{"compound": "tetragonal Sc2Fe", "space_group": "I4/mcm", "method": "PET-OMAD-S (machine-learned potential)", "bulk modulus B [GPa]": 88}
{"compound": "alpha-CsCl", "method": "DFT (PBEsol)", "bulk modulus B [GPa]": 19, "experimental value": "bulk modulus = 18.2 GPa (CsCl type, 300 K, adiabatic)"}
{"compound": "alpha-NaFeO2-type KBiS2", "method": "PET-OMAD-S (machine-learned potential)", "bulk modulus B [GPa]": 40}
{"compound": "vacancy-ordered double perovskite Cs2PtCl6", "method": "PET-MAD-S 1.6 (machine-learned potential)", "bulk modulus B [GPa]": 11}
{"compound": "rhombohedral Cd2STe", "space_group": "R-3m", "method": "DFT (PBEsol)", "bulk modulus B [GPa]": 67}
{"compound": "hexagonal HfWN2", "space_group": "P-6m2", "method": "DFT (PBEsol)", "bulk modulus B [GPa]": 321}
{"compound": "rocksalt TiB", "space_group": "Fm-3m", "method": "PET-OMAD-S (machine-learned potential)", "bulk modulus B [GPa]": 169}
{"compound": "YScIn2N4", "space_group": "I-4m2", "method": "MACE-MPA-0 (machine-learned potential)", "bulk modulus B [GPa]": 169}
{"compound": "rhombohedral NaTlO2", "space_group": "R-3m", "method": "DFT (PBEsol)", "bulk modulus B [GPa]": 84}
{"compound": "hexagonal Ru3Cu", "space_group": "P-6m2", "method": "r2SCAN meta-GGA", "bulk modulus B [GPa]": 268}
{"compound": "PdRuGe", "space_group": "F-43m", "method": "DFT (PBEsol)", "bulk modulus B [GPa]": 194}
{"compound": "GaAlSb2", "space_group": "R3m", "method": "PET-OMAD-S (machine-learned potential)", "bulk modulus B [GPa]": 48}
{"compound": "trigonal NbMo2", "space_group": "P-3m1", "method": "DFT (PBEsol)", "bulk modulus B [GPa]": 247}
{"compound": "B1 SrTe", "method": "DFT (PBE)", "bulk modulus B [GPa]": 32, "experimental value": "bulk modulus = 40 GPa (powder, high-pressure X-ray diffraction)"}
{"compound": "wurtzite BP", "space_group": "P63mc", "method": "DFT (PBEsol)", "bulk modulus B [GPa]": 170, "experimental value": "BP (F-43m): bulk modulus = 173 GPa"}
{"compound": "trigonal Zn2STe", "space_group": "P3m1", "method": "PET-OMAD-S (machine-learned potential)", "bulk modulus B [GPa]": 59}
{"compound": "cubic TaNb", "space_group": "Pm-3m", "method": "DFT (PBE)", "bulk modulus B [GPa]": 183}
{"compound": "tetragonal In2PSb", "space_group": "P-4m2", "method": "DFT-LDA", "bulk modulus B [GPa]": 57}
{"compound": "trigonal TiSi2C3", "space_group": "P3m1", "method": "PET-OMat-S (machine-learned potential)", "bulk modulus B [GPa]": 183}
{"compound": "rock-salt AgBr", "space_group": "Fm-3m", "method": "DFT (PBEsol)", "bulk modulus B [GPa]": 53, "experimental value": "bulk modulus = 43.81 GPa (195 K)"}
{"compound": "CuAu-type InGaP2", "method": "PET-OMAD-S (machine-learned potential)", "bulk modulus B [GPa]": 71}
{"compound": "tetragonal ZrSiSe", "space_group": "P4/nmm", "method": "PET-OMAD-S (machine-learned potential)", "bulk modulus B [GPa]": 109, "experimental value": "bulk modulus = 80 GPa (tetragonal P4/nmm, 298 K, Birch-Murnaghan fit, B0' = 16, high-pressure synchrotron XRD)"}
{"compound": "ilmenite-type MgSiO3", "system": "pressurized to 9 GPa", "method": "PET-OMAD-S (machine-learned potential)", "bulk modulus B [GPa]": 238, "experimental value": "MgSiO3 (ilmenite, R-3) at ambient pressure: bulk modulus = 212 GPa (adiabatic)"}
{"compound": "rhombohedral GeC", "space_group": "R-3m", "method": "DFT (PBEsol)", "bulk modulus B [GPa]": 163}
{"compound": "TiNb2", "space_group": "P-3m1", "system": "on the lattice of TiW2", "method": "MACE-MPA-0 (machine-learned potential)", "bulk modulus B [GPa]": 249}
{"compound": "cubic CoOs3Al4", "space_group": "Im-3m", "method": "DFT (PBEsol)", "bulk modulus B [GPa]": 237}
{"compound": "Ti3HfCN3", "space_group": "P4mm", "method": "SevenNet-l3i5 (machine-learned potential)", "bulk modulus B [GPa]": 276}
{"compound": "CuAu-ordered GaAlAs2", "space_group": "P-4m2", "method": "GFN1-xTB (tight binding)", "bulk modulus B [GPa]": 62}
{"compound": "rocksalt LaSe", "space_group": "Fm-3m", "method": "DFT (PBEsol)", "bulk modulus B [GPa]": 78, "experimental value": "bulk modulus = 74 GPa"}
{"compound": "hexagonal TiB2", "method": "DFT (PBEsol)", "bulk modulus B [GPa]": 266, "experimental value": "bulk modulus = 240 GPa (hexagonal, from single-crystal elastic constants)"}
{"compound": "hexagonal Ru3Rh", "space_group": "P-6m2", "method": "MACE-MPA-0 (machine-learned potential)", "bulk modulus B [GPa]": 337}
{"compound": "cubic ReSTe", "space_group": "F-43m", "method": "DFT (PBEsol)", "bulk modulus B [GPa]": 81}